Calculated properties

- orthorhombic Cu<sub>5</sub>RhMo<sub>2</sub> (#38): r²SCAN mean density of states in a window of roughly ±0.2 eV centred on E<sub>F</sub> 0.720 states/eV per atom
- rhombohedral Ga<sub>5</sub>NAs<sub>3</sub>Sb (#160): r²SCAN mean density of states in a window of roughly ±0.2 eV centred on E<sub>F</sub> 0.073 states/eV per atom
- monoclinic WAs<sub>4</sub> (#15): DFT-LDA mean density of states in a window of roughly ±0.2 eV centred on E<sub>F</sub> 0.273 states/eV per atom
- D03 Fe<sub>3</sub>Ge: WC mean density of states in a window of roughly ±0.2 eV centred on E<sub>F</sub> 0.738 states/eV per atom, ⟨v<sub>F</sub>⟩ 2.844 10⁵ m/s, DOS spin polarization near E<sub>F</sub> -21.74 %, highest spin magnetic moment among all atomic sites 2.556 μ_B [experimental value: Fe3Ge (Pm-3m): ordered moment = 2.2 μB (for Fe, by magnetisation measurements)]